compound; symmetry; method; compression modulus [GPa]; experiment
beta-FeB; Pnma; r2SCAN+rVV10; 242; bulk modulus 248 GPa (powder, X-ray diffraction in a diamond anvil cell to 24 GPa)
rutile magnesium fluoride; -; r2SCAN+D3; 107; bulk modulus 99.1 GPa
AlB2-type chromium diboride; -; DFT (r2SCAN); 226; bulk modulus 240.2 GPa (single crystal, 300 K, rectangular parallelepiped resonance)
CsSCN; Pnma; PET-MAD, Reuss's bound at 300 K, on a structure that the potential relaxed and DFT didn't; 9; bulk modulus 13.2 GPa (adiabatic)
Mn3O4; I41/amd; revPBE, Reuss's bound, as under hydrostatic pressure; 96; bulk modulus 134 GPa (tetragonal spinel, powder, high-pressure XRD)
gallium antimonide-I; -; rVV10; 44; bulk modulus 57 GPa
layered lithium cobalt oxide; -; PBE0; 168; bulk modulus 149.2 GPa
lanthanum zirconate pyrochlore; -; vdW-DF3-opt2; 165; bulk modulus 171 GPa (pyrochlore, 298 K, value for fully dense material, ultrasonic pulse-echo)
zirconium dodecaboride; Fm-3m; PET-OMat, Reuss's bound at 300 K, on a structure that the potential relaxed and DFT didn't; 231; bulk modulus 234 GPa (from elastic constants measured at low temperature)
thallium; P63/mmc; r2SCAN0; 35; bulk modulus 35.9 GPa (298 K, isothermal)
lanthanum calcium oxyborate; Cm; r2SCANh; 104; -
rock salt silver chloride; Fm-3m; r2SCAN0; 48; bulk modulus 44.1 GPa